Within PET-MAD-S 1.6 (machine-learned potential), ordered Sc0.8Al0.2N (R-3m) is found to have an atomic volume of 10.7 Å^3/atom.
LaSbN2I2 (Pmm2) was studied in PBE+D3(BJ), where its atomic volume equals 26.6 Å^3/atom.
δ2-MoN (-2% uniaxial strain along [1-100]) was studied in DFT-PBE, where its atomic volume equals 9.9 Å^3/atom. Experimentally, unstrained MoN (P63mc) has a volume of 10.01 Å³/atom (diffraction).
Mg3ZnO4 (P21/m) was studied in MACE-MPA-0 (machine-learned potential), where its atomic volume equals 9.8 Å^3/atom.
Within DFT-PBEsol, Ba2ZrPbO6 (Fm-3m) is found to have an atomic volume of 15.3 Å^3/atom.
α-Fe was studied in DFT-PBE, where its atomic volume equals 11.5 Å^3/atom. As measured, Fe (Im-3m) has a volume of 11.70 Å³/atom (8 K, diffraction).
Within DFT-PBE, Ag2O3 (Fdd2) (+1.6% uniaxial strain along [001]) is found to have an atomic volume of 13.3 Å^3/atom. Measurements on unstrained Ag2O3 (Fdd2) find a volume of 12.36 Å³/atom (diffraction).
SiO2 (P213) (-2.4% uniaxial strain along [110]) was studied in BKS (force field), where its atomic volume equals 13.7 Å^3/atom. As measured, unstrained SiO2 (P213) has a volume of 15.29 Å³/atom (diffraction).
Within DFT (LDA), Ta2MoHg (Fm-3m) is found to have an atomic volume of 17.1 Å^3/atom.
Within rev-vdW-DF2, Y2Pt2PSb (R3m) is found to have an atomic volume of 22.5 Å^3/atom.
Within DFT-PBEsol, perovskite CdVO3 is found to have an atomic volume of 10.5 Å^3/atom.
MgHfNb2 (Pmm2) (at 8 GPa) was studied in DFT-PBEsol, where its atomic volume equals 17.9 Å^3/atom.
Within DFT (LDA), Fe4C (Pm-3m) is found to have an atomic volume of 9.7 Å^3/atom.
Within DFT-PBE, CsAg3O2 (P-3m1) is found to have an atomic volume of 27.4 Å^3/atom.
Within MACE-MPA-0 (machine-learned potential), NbTi3O8 (C2/m) (-1.2% uniaxial strain along [100]) is found to have an atomic volume of 11.1 Å^3/atom.
Within PBE+D3(BJ), ordered SnS1.75Se0.25 (P3m1) (+4.5% uniaxial strain along [0001]) is found to have an atomic volume of 23.8 Å^3/atom.